How well do first-principles methods describe C6H4N2S2 (P21/c)?

Volume: calculated: r2SCAN+rVV10 11.86 Å³/atom | lab: 12.59 Å³/atom (293 K, diffraction)